| compound | symmetry | system | method | atomic volume [A^3/atom] | experiment |
|---|---|---|---|---|---|
| hexagonal BP | P63mc | at 10 GPa | MACE-MPA-0 (machine-learned potential) | 11.1 | BP (F-43m) at ambient pressure: volume 11.77 Å³/atom (diffraction) |